With PBE, we obtain for a sheet of InSbSeTe2 (on the lattice of BiSbSeTe2) (remark: doubtful) an ionization potential (IP) of 5.20 eV.
With RPBE, we obtain for SnGeO$_2$ (#8) (remark: doubtful: it includes the strain energy of another functional's geometry) a ΔH$_f$ of -0.92 eV per atom.
With GFN1-xTB (tight binding), we obtain for Al$_4$P$_3$As (#8) (-2.4% strain applied along the [010] axis) a strain energy per atom of 3.953 meV per atom and a stress along the uniaxial loading direction (positive for tension) of -2.506 GPa.
Calculations on δ-TiH2 (Fm-3m) with WC yield a density of states N(E) averaged over approximately E$_F$ ± 0.2 eV of 0.583 states/eV per atom and an average Fermi velocity of 1.901 10⁵ m/s.
With LDA, we obtain for MgZnF$_4$ (#65) (-0.75% (001) biaxial strain) a cell volume per atom of 10.7 A^3/atom.
Calculations on PbSi5Ge6 (C2) with PET-OMAD-S (machine-learned potential) yield a cell volume per atom of 22.6 A^3/atom.
Calculations on Cr$_2$Ni$_3$O$_8$ (#64) with PBE+U yield a ΔH$_f$ of -1.49 eV per atom.
Calculations on Zn$_4$TeO$_7$ (#216) with revPBE+D3(BJ) (remark: doubtful) yield a density of states N(E) averaged over approximately E$_F$ ± 0.4 eV of 0.051 states/eV per atom.
Calculations on PdCuAuAl (#216) (under 5 GPa pressure) with PBEsol yield a unit cell dimension a of 6.094 Å, a calculated density of 11.56 g cm⁻³, a mean distance to the closest neighbouring atom of 2.639 Å and an average of the 8 shortest interatomic distances from the Al site of 2.639 Å.
With r²SCAN, we obtain for FeLa$_2$BiO$_6$ (#148) (under uniaxial strain of +1.6% in the [1$\bar{1}$00] direction, other dimensions fixed) a highest spin moment of any atom of 4.091 Bohr magnetons, a strain energy per atom of 2.464 meV per atom and a stress along the uniaxial loading direction (positive for tension) of 3.725 GPa.
Calculations on C49 TiSi$_2$ (+1.5% (001) biaxial strain) with PBEsol yield a unit cell dimension a of 3.570 Å, a lattice constant b of 13.55 Å, a cell parameter along the c axis of 3.529 Å, a calculated density of 4.049 g cm⁻³, a mean distance to the closest neighbouring atom of 2.494 Å and a shortest Si–X distance (X in the first shell) of 2.396 Å. Measurements on TiSi2 (Cmcm) find a = 3.55, b = 13.49, c = 3.55 Å (film, X-ray diffraction, on the paper's own axes). Measurements on unstrained TiSi2 (C49, Cmcm) find a density of 3.9 g/cm³.
Calculations on Hf3CN2 (C2/m) (C2/m order with 39% unlike pairs) with SCAN yield a calculated bandgap of 0.00 eV.
With LDA, we obtain for HfSe$_2$ (#194) (remark: doubtful) a density of states N(E) averaged over approximately E$_F$ ± 0.2 eV of 0.186 states/eV per atom.
With r²SCAN, we obtain for Ca$_2$Br$_3$Cl (#6) (+1.2% strain applied along the [001] axis) a strain energy per atom of 0.266 meV per atom and a stress along the uniaxial loading direction (positive for tension) of 0.236 GPa.
With MACE-MPA-0 (machine-learned potential), we obtain for Li$_4$NbCu$_3$O$_8$ (#12) (+4.5% (001) biaxial strain) a cell volume per atom of 10.7 A^3/atom.
Calculations on Sc3Al2N5 (C2/m) (+1.5% uniaxial strain along [100]) with PBEsol yield a strain energy per atom of 2.943 meV per atom and a stress along the uniaxial loading direction (positive for tension) of 6.435 GPa.